According to GGA-PBE, orthorhombic CrK2S2 (No. 71) has a net spin moment of 0.00 μ_B/atom.

According to GGA-PBE, CuV3O7 (C2) has a net spin moment of 0.18 μ_B/atom.

According to r²SCAN, TmAlCO (P63mc) has a formation energy per atom of -1.93 eV atom⁻¹.

At the r²SCAN level, orthorhombic ScLaSrO4 (No. 36) shows a formation energy per atom of -3.56 eV atom⁻¹.

At the r²SCAN level, TaV2B2 (Pmc21) shows an atomic volume of 10.8 Å³/atom.

At the r²SCANh level, La3Ti2N5I2 (P4mm) shows a net spin moment of 0.00 μ_B/atom.

At the r²SCAN+rVV10 level, hexagonal NaC6 (No. 191) shows an atomic volume of 10.4 Å³/atom.

According to r²SCAN+rVV10, monoclinic CsPSO6 (No. 11) (temperature: 300) has a 4ph scattering rate Γ_4ph normalised by the total rate for heat-carrying modes at 300 K (BTE with r2SCAN force constants) of 18 % and a phonon mean-free-path at a normalised accumulated thermal conductivity of 0.5 at 300 K (Peierls–Boltzmann equation, r²SCAN) of 4.8 nm.

According to r²SCAN+U, orthorhombic CrAgKO4 (No. 63) (treated as non-magnetic) has an atomic volume of 15.3 Å³/atom.

At the DD-r²SCANH with spin-orbit coupling level, Na2Zn(SeO4)2·2H2O (P-1) shows a DD-r2SCANH minimum direct gap minus fundamental gap of 0.20 eV.

At the HSE06 level, trigonal BiPoF (No. 164) shows a calculated min. direct gap of 0.53 eV.

At the HSE06 level, tetragonal VMgLiO4 (No. 82) shows a calculated electronic band gap of 5.40 eV. Experimentally, VMgLiO4 (Cmcm) has a band gap of 3.43 eV (powder, UV-Vis diffuse reflectance).